DFT results

At the LDA level, MnSiSb2 in P3m1 (+1.5% biaxial strain in the (0001) plane) shows a net magnetic moment μ of 0.82 μ_B/atom.
According to LDA, M'-type yttrium tantalate has a cell volume per atom of 11.7 A^3/atom. When YTaO4 (P2/c) is measured, the volume is 12.25 Å³/atom (diffraction).
According to MACE-MPA-0 (machine-learned potential), HfO$_9$Sr$_3$Zr$_2$ in #123 has a lowest ω$_{opt}$(Γ) (< 0 if imaginary) of -71.35 cm⁻¹.
According to PET-OMAD-S+D3(BJ) (machine-learned potential), ordered Cd$_{0.2}$Hg$_{0.4}$Zn$_{0.4}$Te in #44 (+0.75% uniaxial strain along [100]) has a lowest ω$_{opt}$(Γ) (< 0 if imaginary) of 10.74 cm⁻¹.
At the PBE level, Pb5S2Se3 in R-3m (+1.5% uniaxial strain along [11-20], other dimensions held) shows a strain energy E$_s$ of 1.603 meV/atom and a uniaxial normal stress (compression negative) of 1.213 GPa.
At the PBEsol level, Li$_2$Nb$_2$O$_7$Sr in #139 (remark: doubtful: the differences between the cells may be largely numerical noise or rounding) shows a hole conductivity effective mass (directional harmonic mean) of 1.624 m_e.
At the PET-MAD-S 1.6+D3(BJ) (machine-learned potential) level, N$_8$Si$_3$Zr$_3$ in #166 shows an incompressibility of 237 GPa.
According to r2SCAN, ordered NiAs$_{0.5}$Sb$_{0.5}$ in #187 (+3% uniaxial strain along [11-20]) has a cell volume per atom of 15.8 A^3/atom.
According to PBEsol, willemite-II silicon nitride in #220 has a lowest ω$_{opt}$(Γ) (< 0 if imaginary) of 274.2 cm⁻¹ and a mean high-frequency relative permittivity of 4.688. In the lab, Si3N4 (amorphous) shows an electronic permittivity of 4.2.
At the LDA level, Cs$_2$CuF$_6$Pd in #225 shows a mean density of states in a window of roughly ±0.2 eV centred on E$_F$ of 0.375 states/eV per atom.
According to PBE, Co$_2$Ni$_2$RuSi$_{10}$ in #166 (+2% biaxial strain in the (0001) plane) has a cell volume per atom of 13.8 A^3/atom.
At the HSE06@PBE level, aluminum arsenide (+4.5% uniaxial strain along [001]) shows a theoretical E$_{gap}$ of 1.98 eV. Experimentally, unstrained AlAs (zinc blende, F-43m) has a band gap of 2.2 eV (300 K).